H4MnAs3NS6 [R3] | DFT-PBEsol | directionally averaged hole effective mass (harmonic mean) 1.251 mₑ | maximum local spin moment 4.164 μ_B
tausonite (strontium titanium trioxide) | DFT-PBEsol | average volume per atom 11.8 Å3/atom; vs observed: volume 11.91 Å³/atom (diffraction)
TaW3S5Se3 [Cm, monoclinic] | r2SCAN+D3(BJ) | distance from sulfur to the closest atom in its first coordination shell 2.402 Å | d_max from S to its first coordination shell 2.454 Å
CdZn6Te7 [R3m, rhombohedral] | Stillinger-Weber (force field) | G_VRH 20.25 GPa | modulus of elasticity (Hill average) 53.56 GPa | elastic constant C11 81.79 GPa | elastic constant C12 37.69 GPa | elastic constant C13 33.99 GPa | elastic constant C33 78.48 GPa
KB2AsO6 [R-3] | SevenNet-0 (machine-learned potential) | average volume per atom 12.0 Å3/atom
chromium diarsenide (CrAs2) [Cmc2_1, orthorhombic] | DFT-r2SCAN | density 7.299 g cm⁻³ | average nearest-neighbor distance ⟨d_NN⟩ 2.440 Å | lattice parameter a 3.080 Å | unit-cell parameter b 11.42 Å | lattice parameter c 5.221 Å | minimum Cr–neighbor distance d_min 2.470 Å
zirconium disulphide (ZrS2) [R-3m, rhombohedral] | DD-PBE0 | calculated direct gap E_g,dir 2.175 eV
Co9AgSn2 [P-3m1] | DFT-r2SCAN (remark: doubtful: it includes the strain energy of another functional's geometry) | E_form 0.21 eV per atom
MgMnO3 [Cmcm] | B3LYP (remark: not the ground state) | net magnetization 0.60 Bohr magnetons per atom
Ni9ZnSn2 [P4/mmm, tetragonal] | DFT-r2SCAN | K_0 187 GPa
B2 PdIn, +3.6% biaxial strain in the (110) plane, other dimensions held | DFT-PBEsol | reflectance (589 nm) 54.19 % | index of refraction n for 589 nm light 1.950 | imaginary refractive index (589 nm) 2.885 | index of refraction n for 193 nm light 1.139 | imaginary refractive index (193 nm) 2.185
Sc2CdGa2 [P4/mbm, tetragonal] | BEEF-vdW (remark: doubtful: it relaxed to a cell whose proportions differ from the given one's by over 8%) | electronic DOS in a window of about ±0.2 eV centered on the Fermi energy 0.690 states/eV per atom
C14H12Br4 [P-1, triclinic], at 1.5 GPa | HSE06+D3 | electron effective mass m* 0.92 mₑ
AgMnAuAsTe4 [I-4] | LAK | net magnetization 0.50 Bohr magnetons per atom
C10H6B2F4N4 [C2/m], at 2 GPa | r2SCAN+D3(BJ) (remark: without LO-TO splitting) | ω_max(Γ) 3491 cm-1
Co4Pd4PtRu4 [I4/m, tetragonal] | DFT-r2SCAN (remark: doubtful) | average volume per atom 13.6 Å3/atom